Task: estimate the GGA-PBEsol result for LiTaO3 [R-3c] (remark: without LO-TO splitting).
Answer: highest optical phonon frequency at Γ 904 cm⁻¹

Task: estimate the GGA-PBEsol result for cubic strontium titanate [Pm-3m, No. 221] (at 6 GPa).
Answer: average volume per atom 11.5 Å^3/atom
In the lab, SrTiO3 (Pm-3m) at ambient pressure shows a volume of 11.91 Å³/atom (diffraction).

Q: What does GGA-PBE give for gallium arsenide ((001) biaxial strain, ε = -3%) (remark: doubtful: the gap is so narrow that the bands may be inverted)?
A: The directional harmonic mean hole mass ⟨1/mh*⟩⁻¹ is 0.046 mₑ.
Measurements on unstrained GaAs (zinc blende, F-43m) find a hole mass of 0.5 m_e.

Q: What does DFT-LDA give for RhGe [Pm-3m]?
A: The theoretical bandgap energy is 0.00 eV.
Measurements on RhGe (P213) find a band gap of 0 eV (metallic, no gap).

Task: estimate the PET-MAD-S 1.6 (machine-learned potential) result for monoclinic In4AlP5 [Cm, No. 8].
Answer: average volume per atom 24.6 Å^3/atom

Task: estimate the GGA-PBE result for FeNiH4 [Cmmm].
Answer: magnetic moment 0.40 μ_B/atom

Task: estimate the SevenNet-0 (machine-learned potential) result for tetragonal W3MoO12 [P4/mmm, No. 123] (remark: without LO-TO splitting).
Answer: highest optical phonon frequency at Γ 953 cm⁻¹

Task: estimate the GGA-PBE result for a two-dimensional structure of iron(II) bromide (biaxial strain ε∥ = +1%).
Answer: density of states within about 0.2 eV of the Fermi energy 1.015 states/eV per atom, spin polarization around the Fermi energy -100 %, maximum local spin moment 3.502 Bohr magnetons, energy difference ΔE with respect to the unstrained lattice 1.872 meV/atom and avg. in-plane σ2D (tension > 0) 0.420 N/m

Q: What does GGA-PBEsol give for CsAlSiO4 [Pnc2]?
A: The average volume per atom is 16.5 Å^3/atom.
As measured, CsAlSiO4 (Pna21) has a volume of 16.22 Å³/atom (diffraction).

Task: estimate the GGA-PBE result for rhombohedral MgAg4Cd2Sn [R-3m, No. 166] (uniaxial ε_[0001] = -1.5%, ε⊥ = 0).
Answer: average nearest-neighbor distance 2.868 Å, minimum distance from Sn to its nearest neighbors 2.971 Å and distance from tin to the furthest atom in its first coordination sphere 2.988 Å

Q: What does DFT-LDA give for heazlewoodite (nickel subsulfide) ((11-20) biaxial strain, ε = +2.4%)?
A: The density of states within about 0.2 eV of the Fermi energy is 0.384 states/eV per atom, the energy difference ΔE with respect to the unstrained lattice is 11.00 meV/atom and the average in-plane stress (tensile positive) is 5.653 GPa.

Q: What does GW (G0W0@PBEsol) give for orthorhombic MgZnO2 [Pmc2_1, No. 26] (ε_[100] = +3%, uniaxial)?
A: The theoretical bandgap energy is 3.84 eV.
In experiments on Mg0.5Zn0.5O (alloy), the band gap is 4.5 eV (film, metastable solid solution).